According to r2SCAN, Al$_3$HfRh$_8$ in P3m1 has a volume of 15.3 Å³/atom.

According to PBEsol+U, Cs2CeCl6 in Fm-3m has a volume of 32.5 Å³/atom. Experiment gives Cs2CeCl6 (P-3m1) a volume of 32.48 Å³/atom (diffraction).

At the r2SCAN level, MgCd3SeTe3 in P3m1 shows a volume of 33.2 Å³/atom.

At the LDA level, TiIrGe in Pnma shows a volume of 14.8 Å³/atom.

According to PBEsol, Ca$_2$Pt in Fm$\bar{3}$m has a volume of 27.1 Å³/atom.

At the r2SCAN level, VWIr10 in Imm2 shows a volume of 14.3 Å³/atom.

At the PET-OMat-S (machine-learned potential) level, Mn3Ge in Pm-3m shows a volume of 12.2 Å³/atom.

At the PBEsol level, La$_2$Zr$_2$O$_7$ pyrochlore shows a volume of 14.1 Å³/atom. When it is measured, the volume is 14.35 Å³/atom (diffraction).

At the LDA level, V$_7$Rh in Im$\bar{3}$m shows a volume of 12.6 Å³/atom.

At the r2SCAN level, Mg$_6$MnAs$_2$ in P$\bar{6}$2m (ordering with P$\bar{6}$2m symmetry, 50% of pairs unlike) shows a volume of 20.1 Å³/atom.

According to r2SCAN+rVV10, CoPtPd$_2$Si$_5$ in P3m1 has a volume of 15.1 Å³/atom.

According to rev-vdW-DF2, Al$_2$TeSe in P$\bar{6}$m2 has a volume of 28.3 Å³/atom.

According to HISS, CoCu$_3$Al$_3$ in R3m (remark: doubtful) has a volume of 13.3 Å³/atom.

According to PBEsol, pilsenite (Bi$_4$Te$_3$) has a volume of 33.7 Å³/atom. As measured, Bi4Te3 (R-3m) has a volume of 34.22 Å³/atom (diffraction).

At the PBEsol level, Al4Sb3Se in Cmmm shows a volume of 22.3 Å³/atom.

At the HSE06+D3 level, C$_{10}$H$_{10}$O$_2$S$_2$ in C2/c (ε$_{biax}$ = +0.75% in the (010) plane) shows a volume of 10.6 Å³/atom. Measurements on unstrained C10H10O2S2 (C2/c) find a volume of 10.54 Å³/atom (153 K, diffraction).